First-principles data

KHBr2 in I4/mcm; PBEsol; lowest zone-center optical phonon frequency (negative if imaginary): 36.95 cm-1
tetragonal TbSBr in P4/nmm; SevenNet-0 (machine-learned potential); formation energy per atom: -1.79 eV/atom
monoclinic LaAlS2 in P21/m; PBEsol; atomic volume: 20.7 Å3/atom
CaZnP in C2/m; PET-MAD-S 1.6+D3(BJ) (machine-learned potential); formation energy per atom: -0.90 eV/atom
rhombohedral PtFe2Ni in R-3m; HSE06; formation energy per atom: -0.17 eV/atom
monoclinic Ca3MgPSbI2 in Pm, on the lattice of Ca3MgPAsI2; PBEsol (remark: doubtful); average ε_∞: 7.499; static refractive index n(0) averaged over directions: 2.738
tetragonal TiCoAgCu in P4mm; PET-OMat-S (machine-learned potential); bulk modulus B: 126 GPa
trigonal GaBP2 in P3m1, +3% biaxial strain in the (0001) plane, other dimensions held; PBEsol; lowest zone-center optical phonon frequency (negative if imaginary): 70.13 cm-1
monoclinic IrRhPt10 in C2/m, +4.5% biaxial strain in the (001) plane; r2SCAN (remark: doubtful); strain-induced change in total energy: 40.76 meV atom⁻¹
tetragonal Hg4S2SeTe in I-4; Stillinger-Weber (force field); lowest zone-center optical phonon frequency (negative if imaginary): 61.99 cm-1
zinc-blende gallium arsenide in F-43m, +0.75% shear strain between [110] and [001]; r2SCAN (remark: without LO-TO splitting); highest Γ-point phonon frequency: 267 cm-1 [observed: unstrained GaAs (F-43m): highest zone-centre phonon 269 cm⁻¹ (far-infrared ellipsometry)]
Co2NiAl in P4/mmm; MACE-MPA-0 (machine-learned potential) (remark: without LO-TO splitting); highest Γ-point phonon frequency: 311 cm-1